First-principles data

With WC, we obtain for cubic Ge₃Sn (Fm3̄m, No. 225) a density of electronic states g(E) within roughly 0.2 eV on either side of the Fermi level of 0.587 states/eV per atom and a Fermi-surface average of v_F of 10.94 10⁵ m/s.

With SevenNet-0 (machine-learned potential), we obtain for tetragonal BaHfO₆SnSr (P4/nmm, No. 129) a minimum optical phonon frequency ω_min at the Γ point (imaginary modes negative) of -119.8 cm-1.

Calculations on cubic perovskite CdF₃K (under an applied pressure of 6 GPa) with GLLB-SC (remark: doubtful) yield a reciprocal of the direction-averaged inverse hole effective mass of 0.661 m₀.

With WC, we obtain for CuPt-ordered GaInP₂ (under an applied pressure of 4.5 GPa) a minimum optical phonon frequency ω_min at the Γ point (imaginary modes negative) of 55.42 cm-1.

With PBEsol, we obtain for monoclinic Cd₃S₅SeZn₃ (Cm, No. 8) a CBM effective mass of 0.13 m₀.

With vdW-DF-cx, we obtain for LaGaSc2O6 (R3) (-3.6% biaxial strain in the (10-10) plane) (remark: doubtful) a CBM effective mass of 3.04 m₀.

With PET-OMAD-S (machine-learned potential), we obtain for hexagonal Na₂S₄WZr (P6̄m2, No. 187) ((112̄0) biaxial strain, ε = +1%) a volume per atom of 18.4 Å³ per atom.

With PBEsol, we obtain for orthorhombic Al₂N₄ScY (Pmm2, No. 25) (uniaxial [100] strain of -1.5%) a CBM effective mass of 0.33 m₀.

Calculations on wurtzite CdS (P63mc) (+1.5% biaxial strain in the (0001) plane) with PBE (remark: doubtful) yield a one-third of the trace of the high-frequency dielectric tensor of 6.234 and an isotropically averaged refractive index n(λ → ∞) of 2.497. When unstrained CdS (wurtzite, P63mc) is measured, the electronic permittivity is 5.32 (298 K) and the refractive index is 2.506 (at 589 nm, 293 K).

Calculations on tetragonal CK (I4₁/acd, No. 142) with PBEsol yield a bulk modulus B of 21 GPa.

With PW91, we obtain for cubic CaIn (Pm3̄m, No. 221) (uniaxial [111] strain of +1%) a volume per atom of 29.4 Å³ per atom.

With PBE+D3(BJ), we obtain for Mo2SSe3 (P-6m2) a volume per atom of 19.1 Å³ per atom.

With HSE06, we obtain for tetragonal O₆PbSnTi₂ (P4/mmm, No. 123) (under an applied pressure of 3 GPa) a calculated direct band gap of 2.260 eV.

Calculations on natrite (CNa₂O₃) (+2.4% biaxial strain parallel to (001), zero out-of-plane strain) with LDA yield an E_strained − E_unstrained of 6.387 meV atom⁻¹ and an avg. in-plane stress (+ = tension) of 3.775 GPa.

With HSE06, we obtain for Sn2SSe (Pmn21) (-1% uniaxial strain along [001]) a calculated direct band gap of 1.440 eV.

Calculations on orthorhombic ClIn₂Sb (Pmn2₁, No. 31) (uniaxial [010] strain of +2%) with PBEsol yield a lattice parameter along the a axis of 4.513 Å, a lattice parameter b of 9.431 Å, a c-axis length of 5.452 Å, a mass density of 5.537 g/cc, a mean distance to the closest neighbouring atom of 2.709 Å and a distance from indium to the closest atom in its first coordination shell of 2.601 Å.

With PBE, we obtain for alpha-Al₂O₃ ((0001) biaxial strain, ε = -1.2%) (remark: without LO-TO splitting) an ω_max(Γ) of 737 cm-1. Measurements on unstrained Al2O3 (corundum, R-3c) find a highest zone-centre phonon of 751 cm⁻¹ (ceramic, Raman backscattering).

Calculations on rhombohedral Al₂MgS₂Se₂ (R3̄m, No. 166) with PBE+D3(BJ) yield a CBM effective mass of 0.21 m₀.

Calculations on cubic InN₄Y₃ (Pm3̄m, No. 221) with PBE+rVV10L yield a calculated band gap E_g of 0.00 eV.

With HSE06, we obtain for cubic perovskite BaO₃Ti ((110) biaxial strain, ε = -4.5%) a calculated direct band gap of 2.936 eV. When unstrained BaO3Ti (Pm-3m) is measured, the band gap is 3.41 eV (thermal gap from high-temperature equilibrium conductivity (above 600 C), conductivity minimum vs PO2).

With TPSS, we obtain for tetragonal Cd₃SnTe₄ (I4/mmm, No. 139) (remark: doubtful: it includes the strain energy of another functional's geometry) an E − E(P4/mmm ordering) of -7.228 meV atom⁻¹.

Calculations on orthorhombic C₂GeSi₂Sn (Imm2, No. 44) with r²SCAN yield a density of electronic states g(E) within roughly 0.2 eV on either side of the Fermi level of 0.247 states/eV per atom.

Calculations on tetragonal Ag₂Se₄SiZn (I4̄, No. 82) with PBEsol+D3(BJ) yield a calculated band gap E_g of 0.67 eV.

Calculations on zinc-blende GeSi ((001) biaxial strain, ε = +1.6%) with LDA yield a calculated direct band gap of 1.377 eV.

Calculations on PtNiAlAs (Pmn21) (+0.75% biaxial strain in the (001) plane) with PBE yield a lattice parameter along the a axis of 3.731 Å, a lattice parameter b of 5.596 Å, a c-axis length of 5.853 Å, a mass density of 9.668 g/cc, a mean distance to the closest neighbouring atom of 2.459 Å and a distance from arsenic to the closest atom in its first coordination shell of 2.427 Å.

With PBE, we obtain for Al3Sb2As (I-4m2) a volume per atom of 27.9 Å³ per atom.

With r²SCAN, we obtain for trigonal CMoV (P3m1, No. 156) a ΔE_f of -0.39 eV atom⁻¹.

Calculations on orthorhombic CdCuO₄Sn₂ (Amm2, No. 38) with PBE yield a mass density of 6.185 g/cc, a mean distance to the closest neighbouring atom of 2.102 Å, a lattice parameter along the a axis of 3.196 Å, a lattice parameter b of 9.323 Å, a c-axis length of 8.602 Å and an average distance from the Cu site to its 4 nearest neighbors of 2.054 Å.

Calculations on monoclinic Ag₃In₂Sn₂ (C2/m, No. 12) with PBE yield a ΔE_f of 0.03 eV atom⁻¹.

With SevenNet-0 (machine-learned potential), we obtain for monoclinic O₃Y₂ (C2/m, No. 12) a ΔE relative to Ia3̄ of 50.83 meV atom⁻¹.

Calculations on monoclinic Al₃GaMg₂O₈ (Cm, No. 8) with PBEsol yield a reciprocal of the direction-averaged inverse hole effective mass of 1.196 m₀.

Calculations on GaSbP2 (P-4m2) with optB88-vdW yield a volume per atom of 26.1 Å³ per atom.